Within r2SCAN linear response, Monte Carlo, Ca3Mn2O7 (I4/mmm) is found to have a Néel temperature by linear response of 128 K. Experimentally, Ca3Mn2O7 (Cmc21) has a Néel temperature of 120 K.

Within r2SCAN linear response, Monte Carlo, cesium rubidium iron telluride (CsRbFe2Te4) (#13) is found to have a Néel temperature by linear response of 290 K.

zinc cobalt selenide (ZnCoSe2) (#122) (transition: Néel) was studied in r2SCAN linear response, Monte Carlo, where its Néel temperature by linear response equals 223 K.

lithium nickel oxide (Li5Ni3O8) (#8) (transition: Néel) was studied in r2SCAN linear response, Monte Carlo, where its Néel temperature by linear response equals 121 K.

titanium oxybromide (#59) was studied in r2SCAN linear response, Monte Carlo, where its Néel temperature by linear response equals 22 K.

cesium iron oxide (CsFeO2) (#122) was studied in r2SCAN linear response, Monte Carlo, where its Néel temperature by linear response equals 1116 K.

cesium iron tin sulfide (CsFeSnS4) (#8) was studied in r2SCAN linear response, Monte Carlo, where its Néel temperature by linear response equals 222 K.

Sr3Fe2O5Br2 (#139) was studied in r2SCAN linear response, Monte Carlo, where its Néel temperature by linear response equals 540 K. When it is measured, the Néel temperature is 540 K (roughly, from the magnetic susceptibility, on a polycrystal).

Within r2SCAN linear response, Monte Carlo, calcium chromium phosphide (CaCrP) (#129) is found to have a Néel temperature by linear response of 759 K.

K5Co2Fe3O10 (I-42d) (transition: Néel) was studied in r2SCAN+U linear response, Monte Carlo, where its Néel temperature by linear response equals 717 K.

Ni4CoO5 (I4/m) was studied in r2SCAN linear response, Monte Carlo, where its Néel temperature by linear response equals 384 K.

Within r2SCAN linear response, Monte Carlo, Ba3FeSbO7 (#107) is found to have a Néel temperature by linear response of 295 K.

manganese iron technetium oxide (MnFe2TcO6) (#7) (transition: Néel) was studied in r2SCAN+U linear response, Monte Carlo, where its Néel temperature by linear response equals 598 K.

Within PBE+U linear response, Monte Carlo, rubidium cobalt fluoride (RbCoF4) (#123) (transition: Néel) is found to have a Néel temperature by linear response of 303 K.

Within r2SCAN linear response, Monte Carlo, lithium ruthenium oxide (LiRuO3) (#155) is found to have a Néel temperature by linear response of 666 K.

Within r2SCAN linear response, Monte Carlo, low-temperature orthorhombic lanthanum cuprate (transition: Néel) is found to have a Néel temperature by linear response of 247 K. When it is measured, the Néel temperature is 325 K (approximate, neutron scattering).